Relaxed structures from a DFT study of HfS2 (P-3m1) with Re on 11.1% of the Hf sites (1.7×10²¹ cm⁻³); bulk layered crystal, periodic array of neutral dopants, at the undoped r2SCAN+rVV10 lattice

They can include metastable forms, forms that only their symmetry keeps from distorting, and reference structures, such as a clean host or a free molecule. Many lattices were held, and may come from another functional.

A doped cell (Hf8ReS18, net moment 3 μB), relaxed in r2SCAN+rVV10 on the undoped crystal's lattice:
{"group": "R-3m", "cell": {"a": 10.891, "c": 17.64}, "sites": [["Hf", "6c", 0, 0, 0.333], ["Hf", "18f", 0, 0.3309, 0], ["Re", "3a", 0, 0, 0], ["S", "18h", 0.1069, 0.2137, 0.9197], ["S", "18h", 0.1102, 0.5551, 0.2523], ["S", "18h", 0.1105, 0.5553, 0.9193]]}
